## cesium thorate (Cs2ThO3) (space group P63/mcm)
r2SCAN results
atomic volume: 24 Å3/atom

## zirconium nitride fluoride (ZrNF) (space group P-3m1)
r2SCAN+rVV10 results
atomic volume: 15 Å3/atom

## cubic double perovskite Ba2ZnUO6
r2SCAN results
atomic volume: 15 Å3/atom

## CsCl-type cobalt monosilicide (space group Pm-3m), spin-unpolarized
r2SCAN results
atomic volume: 10 Å3/atom

## NaMgF3 (space group P213)
r2SCAN results
atomic volume: 12 Å3/atom
measured: NaMgF3 (Pnma): volume = 11.16 Å³/atom (75 K, diffraction)

## SrNi2P2 (space group I4/mmm)
r2SCAN results
atomic volume: 17 Å3/atom

## SnIF (space group P4/nmm)
r2SCAN+rVV10 results
atomic volume: 25 Å3/atom

## GeSiH6Br2 (space group Pmc21)
r2SCAN+D4 results
atomic volume: 18 Å3/atom

## Nb2ReAu2 (space group I4/mmm)
r2SCAN results
atomic volume: 17 Å3/atom

## V2O(PO4) (space group I41/amd)
r2SCAN+U results
atomic volume: 11 Å3/atom

## Cu2ZrS3 (space group P-3m1)
r2SCAN results
atomic volume: 19 Å3/atom

## Ti2TcAu (space group Fm-3m)
r2SCAN results
atomic volume: 16 Å3/atom

## RbAu3S2 (space group P-3m1)
r2SCAN+rVV10 results
atomic volume: 26 Å3/atom

## CaCl2-type platinum dioxide
r2SCAN+rVV10 results
atomic volume: 11 Å3/atom

## Rb2PdC2 (space group P-3m1)
r2SCAN+rVV10 results
atomic volume: 26 Å3/atom
measured: volume = 26.30 Å³/atom (diffraction)

## Ta8GeTe (space group P4/nmm)
PBE results
atomic volume: 19 Å3/atom

## Ba2PN3 (space group Cmcm)
PBE results
atomic volume: 18 Å3/atom

## AgCoF8 (space group C2/m)
r2SCAN+U results
atomic volume: 13 Å3/atom

## PbCoF6 (space group C2/m)
r2SCAN+U results
atomic volume: 15 Å3/atom

## TiTaOs2 (space group Cmmm)
PBE results
atomic volume: 16 Å3/atom

## calcium hafnate (CaHfO3) (space group Pnma)
r2SCAN+rVV10 results
atomic volume: 11 Å3/atom

## CsGeSbS4 (space group P21)
PBE results
atomic volume: 31 Å3/atom

## Li3NiFe2F12 (space group I41md)
r2SCAN+U results
atomic volume: 11 Å3/atom

## Na2Re2BAs2 (space group I4/mmm)
r2SCAN results
atomic volume: 18 Å3/atom